Calculated properties

compound  space group  case  experiment  functional  remark  result
Sb₂WO₆  Aea2, #41  -2% biaxial strain in the (001) plane  -  DFT (LDA)  -  first-shell W bond distance (max.) 2.039 Å; perpendicular strain ε⊥ along the (001) normal 1.326 %
ordered Hf₀.₅Zr₀.₅VSiGe  Pmm2, #25  -  -  DFT-PBEsol  -  V/N 15.9 Å3/atom
defect chalcopyrite zinc indium telluride  -  at 6 GPa  -  PBE+D3(BJ)  -  hole eff. mass (directional harmonic avg.) 0.150 m_e
rubidium lithium vanadium fluoride Rb₂LiV₃F₁₂  R-3m, #166  -  -  DFT-r2SCAN  -  total magnetic moment per atom 0.33 μB/atom
lanthanum yttrium aluminum oxide LaYAl₂O₆  Imm2, #44  -  -  MACE-MPA-0 (machine-learned potential)  -  GH 108.0 GPa; isotropic Young's modulus in the Voigt–Reuss–Hill (VRH) scheme 271.6 GPa; ν (Hill average) 0.258; aggregate compressional wave velocity VP 7.564 km s⁻¹; polycrystalline transverse sound velocity 4.320 km s⁻¹; elastic-constant Debye temperature TD 645.7 K
Nb₄MoCN₄  R3m, #160  at 7.5 GPa  -  DFT-PBE  -  theoretical electronic band gap 0.00 eV
CuGaSTe  C2, #5  -  -  PET-MAD-S 1.6 (machine-learned potential)  -  V/N 22.7 Å3/atom
rutile tin dioxide  -  +1.5% biaxial strain in the (001) plane, other dimensions held  unstrained SnO2 (rutile, P42/mnm): highest zone-centre phonon = 782 cm⁻¹ (single crystal, B2g)  DFT (LDA)  without LO-TO splitting  highest-frequency Γ mode without LO–TO splitting 709 cm-1
cubic barium zirconate  -  at 8 GPa, started as P4mm  BaZrO3 (Pm-3m) at ambient pressure: band gap = 5.02 eV (powder, diffuse reflectance)  HSE06@PBE  -  theoretical electronic band gap 5.14 eV
yttrium gallium nitride YGaN₂  R-3m, #166  -  -  LAK  -  me* 0.45 m_e
InGa₂B₂P₅  I-4m2, #119  +1% biaxial strain in the (001) plane  -  HSE03  -  theoretical Eg^dir 0.994 eV
rock-salt tin(II) telluride  Fm-3m, #225  +2% biaxial strain in the (001) plane  unstrained SnTe (rock salt, Fm-3m): band gap = 0.18 eV  LAK  -  theoretical electronic band gap 0.43 eV
CSi₉  R3m, #160  -  -  GFN1-xTB (tight binding)  doubtful: the gap is so narrow that the bands may be crossed or inverted  theoretical electronic band gap 0.13 eV
ordered In₀.₅Al₀.₅Sb  R3m, #160  -1% uniaxial strain along [0001]  -  DFT-r2SCAN  -  theoretical electronic band gap 0.71 eV
tetragonal zinc fluoride  -  +1.6% uniaxial strain along [100]  unstrained ZnF2 (P42/mnm): volume = 11.56 Å³/atom (293 K, diffraction)  MACE-MPA-0+D3(BJ) (machine-learned potential)  -  V/N 12.1 Å3/atom
lithium iron nickel oxide Li₂FeNi₃O₈  R-3m, #166  +1.5% biaxial strain in the (0001) plane  -  DFT (LDA)  -  perpendicular strain ε⊥ along the (0001) normal -1.116 %
Mn3CdZn2  Cmmm  -  -  MACE-MPA-0 (machine-learned potential)  -  bulk modulus B 89 GPa
tin zinc oxide SnZn₂O₃  Imm2, #44  -  -  DFT-PBE  -  formation energy -1.22 eV per atom
ordered MoSe₀.₅Te₁.₅  P3m1, #156  +0.5% biaxial strain in the (0001) plane  -  rev-vdW-DF2  -  perpendicular strain ε⊥ along the (0001) normal -0.225 %
vacancy-ordered double perovskite cesium tin(IV) chloride  -  +2.4% uniaxial strain along [001], other dimensions held  unstrained Cs2SnCl6 (cubic, Fm-3m): refractive index = 1.672 (at 589 nm)  DFT-PBEsol  -  lowest zone-center optical phonon frequency (negative if imaginary) 41.78 cm-1; orientationally averaged electronic relative permittivity εr,∞ 2.915; static refractive index n(0) averaged over directions 1.707
cadmium metastannate  R32, #155  +2.25% uniaxial strain along [1-100], other dimensions held  unstrained CdSnO3 (perovskite): band gap = 3.0 eV  HSE06@PBE  -  theoretical electronic band gap 1.93 eV
SnHg2SeTe2  P-3m1  -  -  DFT-HSE06  -  theoretical electronic band gap 0.00 eV
LiCoPO4  Pnma  +3% uniaxial strain along [010], other dimensions held  unstrained LiCoPO4 (olivine, orthorhombic, Pnma): ordered moment = 3.54 μB (single crystal, for Co, 2 K, single-crystal neutron diffraction)  DFT (LDA)  -  largest local magnetic moment (spin contribution) 2.565 μ_B
ordered Zr₀.₅Ti₀.₅N  P4/mmm, #123  -  -  DFT-PBE  -  density of states N(E) averaged over approximately EF ± 0.2 eV 0.432 states/eV per atom; ⟨vF⟩ 7.039 10⁵ m/s
yttrium scandium vanadium oxide YScV₂O₆  P-3m1, #164  no spin  -  DFT-PBEsol  doubtful: it includes the strain energy of another functional's geometry  energy relative to the solution obtained from ferromagnetic initial spins 249.1 meV per V atom
RuNiAl₂ intermetallic  P4/mmm, #123  -0.8% biaxial strain in the (001) plane  -  DFT-PBEsol  without LO-TO splitting  highest-frequency Γ mode without LO–TO splitting 387 cm-1
purple plague (AuAl₂)  Fm-3m, #225  -  volume = 18.00 Å³/atom (diffraction)  SevenNet-0 (machine-learned potential)  -  V/N 18.6 Å3/atom
Al₂B₃As₅  R3m, #160  -  -  PET-OMat-S (machine-learned potential)  without LO-TO splitting  highest-frequency Γ mode without LO–TO splitting 664 cm-1
ordered Hf₀.₂₅Ti₀.₇₅O₂  P2/m, #10  +1.2% biaxial strain in the (001) plane  -  DFT-PBE  -  first-shell Ti bond distance (max.) 2.005 Å; perpendicular strain ε⊥ along the (001) normal -1.431 %
lithium hexachloroniobate  R-3, #148  -2.4% uniaxial strain along [0001], other dimensions held  -  DFT-PBEsol  -  average nearest-neighbor distance 2.371 Å; minimum distance from Nb to its nearest neighbors 2.349 Å; first-shell Nb bond distance (max.) 2.349 Å
hexagonal close-packed nickel  -  -  Ni (Fm-3m): volume = 10.94 Å³/atom (diffraction)  DFT-PBEsol  -  V/N 10.4 Å3/atom
ZrFe6Si6  P6/mmm  -  -  DFT-PBEsol  -  density of states N(E) averaged over approximately EF ± 0.4 eV 1.142 states/eV per atom; largest local magnetic moment (spin contribution) 1.276 μ_B